Crystal & Space group & Theory & Remark & Theoretical bandgap energy [eV] & expt. \\
\hline
Ca₃MnAsF₅ & P4/nmm, #129 & r²SCAN+U & - & 1.18 & - \\
La₃Ti₂N₅I₂ & P4mm, #99 & r²SCANh & - & 0.40 & - \\
Sr₅Ge₃ & I4/mcm, #140 & DFT (PBE) & - & 0.00 & - \\
Sr₂C₃ON₄(CO₃) & P1, #1 & hybrid DFT (HSE06) & - & 3.51 & - \\
LiCrS₂ & R3m, #160 & r²SCAN+rVV10 & - & 1.79 & - \\
Na2Bi2Sc3F17 & P-1 & hybrid DFT (HSE06) & - & 5.89 & - \\
LiMgN & P4/nmm, #129 & hybrid DFT (HSE06) & - & 3.52 & LiMgN (alloy, Fm-3m): band gap 3.3 eV \\
TlCu₄S₃ & P4/mmm, #123 & DFT (r2SCAN) & - & 0.00 & - \\
Mn₂Bi₃ & Ibam, #72 & DFT (r2SCAN) & - & 0.00 & - \\
RbSb₂O₅F & I4₁md, #109 & an optimally tuned hybrid with spin-orbit coupling & - & 4.51 & - \\
IrSi₃BAs₄ & P1, #1 & DFT (r2SCAN) & - & 1.78 & - \\
KLiMgTe₂ & I-4m2, #119 & DFT (r2SCAN) & - & 2.84 & - \\
Li₈MgGe & R-3m, #166 & DFT (PBE) & - & 0.00 & - \\
RbNaO & Cmcm & hybrid DFT (HSE06) & - & 2.46 & - \\
PbGeTeO6 & P312 & r²SCANh & - & 3.57 & - \\
Rb₂UO₂Cl₄ & C2/m, #12 & DFT (PBE) & - & 2.39 & - \\
Li₄BaSrTe₄ & P2/m, #10 & HSE06 with spin-orbit coupling & - & 2.61 & - \\
Sr₅CaSn₃ & Imm2, #44 & hybrid DFT (HSE06) & - & 0.92 & - \\
Rb₂Li₃AlS₄ & C222, #21 & DFT (PBE) & - & 3.28 & - \\
alpha-V₃S & - & DFT (PBE) & - & 0.00 & - \\
Li₂SiAs₂ & Pna2₁, #33 & hybrid DFT (HSE06) & - & 1.80 & - \\
TlCdI3 & Pnma & hybrid DFT (HSE06) & - & 2.83 & - \\
SmO(OH) & P6₃mc, #186 & vdW-DF-cx & 4f levels left out & 3.87 & - \\
Bi₂TeI & R-3m, #166 & r²SCAN+rVV10 & - & 0.15 & - \\